First-principles data

STi2 (P63/mmc) | GFN1-xTB (tight binding) | atomic volume: 17 A^3/atom; vs experiment: STi2 (Pnnm): volume 14.72 Å³/atom (diffraction)
AgF6Si (P-1) | DFT (PBEsol) | atomic volume: 13 A^3/atom
WMoO6 (R3m) | PET-MAD-S 1.6 (machine-learned potential) | atomic volume: 14 A^3/atom
Pd2PtTe6 (R-3) | DFT (PBEsol) | atomic volume: 24 A^3/atom
CdLi2SnTe4 (I-4) | SOGGA11 | atomic volume: 34 A^3/atom
GeRh4SiTi2 (Cmmm) | DFT (PBEsol) | atomic volume: 14 A^3/atom
CdSc2Sn2Zn (Amm2) | HSE06 hybrid DFT | atomic volume: 21 A^3/atom
LaMo2N6Y (Pm) | HSE06 hybrid DFT | atomic volume: 16 A^3/atom
OsSb2 (Pnnm) | r2SCAN meta-GGA | atomic volume: 22 A^3/atom; vs experiment: volume 21.24 Å³/atom (298 K, diffraction)
strontium pyroniobate (Sr2Nb2O7) (C2/m) | DFT (PBEsol) | atomic volume: 18 A^3/atom; vs experiment: Sr2Nb2O7 (Cmc21): volume 13.58 Å³/atom (diffraction)
In3N2P (P3m1), +2% uniaxial strain along [11-20] | r2SCAN+D4 | atomic volume: 19 A^3/atom
AsBCa3O3 (P63/mmc) | DFT-LDA | atomic volume: 16 A^3/atom
Cu2Ga2ScY (P-3m1), 6 GPa | DFT-LDA | atomic volume: 16 A^3/atom
Nb10PbSn (C2/m), uniaxial [100] strain of -2.25% | HSE06 hybrid DFT | atomic volume: 18 A^3/atom
LaNbO6Pb2 (I4/m) | r2SCAN meta-GGA | atomic volume: 15 A^3/atom
Be7CdS5Se3 (P3m1), +1% isotropic strain within the (0001) plane | DFT (PBEsol) | atomic volume: 17 A^3/atom
wurtzite aluminum nitride (P63mc), -1.5% isotropic strain within the (11-20) plane | PET-OMAD-S (machine-learned potential) | atomic volume: 10 A^3/atom; vs experiment: unstrained AlN (P63mc): volume 10.43 Å³/atom (diffraction)
ordered Mg0.75Cd0.25Te (P-43m), uniaxial [111] strain of -1.5% | WC | atomic volume: 34 A^3/atom
rock-salt ZnO (Fm-3m), +0.5% uniaxial strain along [001] | r2SCAN50 | atomic volume: 9 A^3/atom; vs experiment: unstrained ZnO (P63mc): volume 11.90 Å³/atom (298 K, diffraction)
TaPd2 (Cmcm) | DFT-LDA | atomic volume: 15 A^3/atom; vs experiment: TaPd2 (Immm): volume 15.36 Å³/atom (diffraction)
GeN4O2Ti3 (P1) | r2SCAN meta-GGA | atomic volume: 16 A^3/atom
lutetium tantalate (LuTaO4) (P2/c) | DFT (PBEsol) | atomic volume: 12 A^3/atom; vs experiment: volume 11.92 Å³/atom (diffraction)
LaPdRuY (F-43m) | SCAN | atomic volume: 22 A^3/atom
PbSn4SeTe4 (I4mm), +1% biaxial strain in the (100) plane | DFT-LDA | atomic volume: 30 A^3/atom